First-principles data

crystal, symmetry, case, theory, calculated E_gap [eV], experiment
Ag3K3P2, R-3m, -, HSE06, 1.80, -
NiNdSi3, I4mm, -, HSE06, 0.00, -
C49 TiSi2, Cmcm, -, MS0, 0.00, "band gap 0 eV (C49, metallic, no gap)"
PbZn4Se3Te2, R3m, on the lattice of CdZn4Se3Te2, r²SCAN, 0.91, -
alpha-cristobalite silica, -, +3% uniaxial strain along [001], r²SCAN-L, 5.93, "unstrained SiO2 (quartz, P3121): band gap 9.0 eV (approximate)"
HZO (HfZrO4), P2/c, -, HSE06, 5.80, -
Ti2CN4, P-3m1, on the lattice of Hf2CN4, vdW-DF, 0.71, -
CdSnTe2, P3m1, "+3% biaxial strain in the (0001) plane, other dimensions held", HSE06, 0.51, -
PbSiO4, P-421m, -, PBEsol, 0.00, -
Cs2SCl6, Fm-3m, -, DD-r²SCANH, 4.07, -
Rh7Ir, Fm-3m, -, HSE06, 0.00, -
Ge2Bi2TeSe5, Cm, -, GW (G0W0 from r²SCAN), 1.01, -
Hg2AgBSe2S2, Pmn21, -, BEEF-vdW, 0.23, -
Al2BP3, P3m1, -1.5% biaxial strain in the (0001) plane, AM05, 0.77, -
SnWS3Se, P3m1, -, rVV10, 0.00, -
lead titanate (PbTiO3), Imma, on the lattice of PbHfO3, PBEsol, 1.59, -
zircon-type LuPO4, I41/amd, -3% uniaxial strain along [001], sX-LDA, 7.94, unstrained LuPO4 (I41/amd): band gap 8.27 eV (approximate value)
In4GaN5, I-4m2, -, HSE06, 0.79, "Ga0.2In0.8N (alloy, P63mc): band gap 0.98 eV (film, 10 K, photoluminescence)"
strontium scandate (SrSc2O4), Ama2, -0.5% biaxial strain in the (010) plane, HSE06, 4.92, -
Sn4O, Pm-3m, -, WC, 0.00, -
Pt2HfS2Se4, C2/m, -, HSE06+D3(BJ), 0.91, -
Pb2CdSnTe4, P4mm, -0.8% biaxial strain in the (110) plane, HSE06, 0.00, -
La3Rb3S3Te2Se, Cm, on the lattice of K3La3S3Te2Se, HSE06, 2.64, -
Zn2Cd4Ca, I4/mmm, -, HSE06, 0.00, -
AlCoPt2, P4/mmm, -, r²SCAN+rVV10, 0.00, -
InAlLa2O6, R-3, -, LDA+U, 4.15, -
tricalcium aluminate (Ca3Al2O6), I4/mmm, at 6 GPa, HSE06, 4.40, -
Cs2AgBiCl6 double perovskite, Fm-3m, -0.8% biaxial strain in the (001) plane, PBE0, 3.48, "unstrained Cs2AgBiCl6 (elpasolite (double perovskite), Fm-3m): band gap 2.77 eV (powder, indirect)"
In3NbHf2Ti6, Cmmm, -, r²SCAN, 0.00, -
ScAg2BSe4, I-4, -, r²SCAN+rVV10, 1.62, -
TlK2AsCl6, R3, -0.8% biaxial strain in the (11-20) plane, PBEsol, 2.02, -
BiLaCa2O6, R-3, -, LDA, 2.51, -